Crystal	Symmetry	System	Method	Remark	Result	lab value
ordered PtGe<sub>0.5</sub>Si<sub>0.5</sub>	Pmc2<sub>1</sub>	(001) biaxial strain, ε = -0.75%	DFT (PBE)	-	average volume per atom 16 Å³ per atom	-
ordered Sn<sub>0.5</sub>Si<sub>0.5</sub>O<sub>2</sub>	C2	-	DFT (PBE)	-	conduction-band effective mass 0.64 m_e	-
GaAlP2	R3m	+1.2% biaxial strain in the (0001) plane	DFT (PBEsol)	-	average volume per atom 21 Å³ per atom	-
HfTiNbN3	Imm2	-	WC	-	density of states within about 0.2 eV of the Fermi energy 0.356 states/eV per atom	-
YHf<sub>2</sub>Zr	Pmm2	uniaxial [001] strain of +1.2%	r2SCAN meta-GGA	without LO-TO splitting	maximum zone-center phonon frequency (no LO-TO splitting) 170 cm-1	-
GaB2P3	Cmc21	-	CHGNet 0.3.0 (machine-learned potential)	-	average volume per atom 14 Å³ per atom	-
Mo<sub>2</sub>Cu	P-3m1	-	DFT (PBE)	-	calculated band-gap energy 0.0 eV	-
CdZnSSe	P3m1	(0001) biaxial strain, ε = +2%	GW (G0W0@PBE)	-	calculated E<sub>g</sub> (direct) 1.867 eV	Cd0.5Zn0.5S0.5Se0.5 (wurtzite, P63mc): band gap 2.43 eV (film, 300 K, optical transmission)